Simulation summary

InAl<sub>2</sub>P<sub>2</sub>As in No. 119 was studied in DFT-r2SCAN (remark: doubtful), where its electron effective mass m* equals 0.34 m_e.

Within PET-OMAD-S (machine-learned potential), a freestanding sheet of As<sub>2</sub>SSe<sub>2</sub> in No. 166 (number of layers: 1) (remark: doubtful: it includes the strain energy of another functional's geometry) is found to have a formation energy of -0.12 eV atom⁻¹.

The (0 1 0) surface plane of Hg<sub>3</sub>Se<sub>2</sub>Te in No. 9 (20.0 Å slab) was studied in PET-OMAD-S+D3(BJ) (machine-learned potential), where its surface energy per unit area equals 0.38 J/m^2.

CaAg<sub>4</sub>P<sub>2</sub> in No. 136 was studied in DFT-HSE06 (remark: doubtful: it includes the strain energy of another functional's geometry), where its formation energy equals -0.32 eV atom⁻¹.

Within DFT (LDA), the (1 0 0) surface plane of Ti<sub>3</sub>MoIr<sub>2</sub> in No. 65 (10.9 Å slab) (remark: doubtful: it includes the strain energy of another functional's geometry) is found to have a surface energy per unit area of 3.08 J/m^2.

Within TASK, K<sub>2</sub>LaO<sub>6</sub>At in No. 225 is found to have an electron effective mass m* of 0.42 m_e.

BaIrP in No. 198 was studied in r²SCAN+SOC, where its density of states within about 0.4 eV of the Fermi energy equals 0.304 states/eV per atom.

The (1 1 0) surface plane of Ti<sub>3</sub>Nb<sub>2</sub>Ru<sub>5</sub> in No. 123 (8.7 Å slab) was studied in PET-OMat-S (machine-learned potential), where its surface energy per unit area equals 2.29 J/m^2.

The (1 0 0) surface plane of Mg<sub>4</sub>ZnSe<sub>5</sub> in No. 119 (4.1 Å slab) was studied in DFT-r2SCAN, where its E<sub>vac</sub> − E<sub>CBM</sub> equals 3.14 eV.

The (100) surface of Fe4Pt4Ni in I4/mmm (4.0 Å film) was studied in DFT-PBEsol, where its electron work function equals 4.98 eV.

Within DFT-PBEsol, Ge substituting for Sb in Ti5CuSb3 in P63/mcm (1 in 12) is found to have a ΔE<sub>sub</sub> of -0.19 eV.

AgNi3In in C2/m was studied in DFT-PBEsol, where its density of states within about 0.4 eV of the Fermi energy equals 1.042 states/eV per atom and its largest single-site spin moment (m<sub>max</sub>) equals 0.000 μB.

Neutral Bi on the La site (BiLa) (site 4 of 5) in MgLa<sub>14</sub>Bi in No. 123 (periodic cell with 32 atoms) was studied in DFT-r2SCAN, where its density of states within about 0.4 eV of the Fermi energy equals 1.327 states/eV per atom.

Within DFT-HSE06, Ga<sub>3</sub>AlNAs<sub>3</sub> in No. 25 is found to have a theoretical widest gap in the density of states around E<sub>F</sub> of 0.633 eV and a theoretical energy gap between occupied and unoccupied states of 0.633 eV.

Within DFT-HSE06, a substitutional Cd impurity at the Cu site (CdCu) in KNaCuAs in No. 11 (site fraction 1/8) is found to have a theoretical widest gap in the density of states around E<sub>F</sub> of 1.278 eV and a theoretical energy gap between occupied and unoccupied states of 0.000 eV.

Within PET-OMAD-S (machine-learned potential), In7P2As2Sb3 in R3m is found to have a formation energy of -0.11 eV atom⁻¹.

The (11-20) surface plane of CaPb<sub>2</sub>Te<sub>3</sub> in No. 164 (11.3 Å slab) was studied in DFT (LDA) (remark: doubtful: it includes the strain energy of another functional's geometry), where its surface energy per unit area equals 0.58 J/m^2.

The (1 0 0) surface plane of La<sub>2</sub>Pd<sub>4</sub>P<sub>3</sub> in No. 119 (8.3 Å slab) was studied in r²SCAN+SOC, where its electron work function equals 3.93 eV.

Y<sub>2</sub>PtTe in No. 166 was studied in DFT-PBEsol, where its second-order elastic constant C<sub>13</sub> equals 58.26 GPa, its second-order elastic constant C<sub>33</sub> equals 117.5 GPa, its second-order elastic constant C<sub>44</sub> equals 38.04 GPa, its Poisson's ratio (Hill) equals 0.314, its polycrystalline longitudinal elastic wave velocity v<sub>l</sub> equals 3.787 km s⁻¹ and its S-wave velocity of the polycrystalline material equals 1.972 km s⁻¹.

Hf substituting for Sc (next to 8 Sc and 4 Y) in Y2Sc3 in I4/mmm (1 in 15) was studied in DFT-PBEsol, where its density of states within about 0.4 eV of the Fermi energy equals 1.682 states/eV per atom.

Within r²SCAN+SOC, a substitutional Ti impurity at the Cr site (TiCr) in Nb<sub>3</sub>Cr in No. 225 (site fraction 1/8) is found to have a density of states within about 0.4 eV of the Fermi energy of 1.262 states/eV per atom.

Within DFT-PBEsol, a neutral Hg vacancy (VHg) in Cu<sub>2</sub>HgO<sub>4</sub> in No. 141 (periodic cell with 28 atoms) is found to have a theoretical energy gap between occupied and unoccupied states of 0.000 eV.

A substitutional Bi impurity at the Te site (BiTe) (site 6 of 7) in Zr<sub>3</sub>TiSeTe<sub>7</sub> in No. 156 (site fraction 1/21) was studied in HSE06+D3(BJ), where its ΔE<sub>sub</sub> equals 1.61 eV.

In the lab, undoped SrNbNO2 (alloy, I4/mcm) shows a band gap of 1.9 eV (optical absorption edge). A substitutional S impurity at the N site (SN) in SrNbNO<sub>2</sub> in No. 46 (site fraction 1/6) was studied in AK13, where its theoretical widest gap in the density of states around E<sub>F</sub> equals 1.659 eV and its theoretical energy gap between occupied and unoccupied states equals 0.000 eV.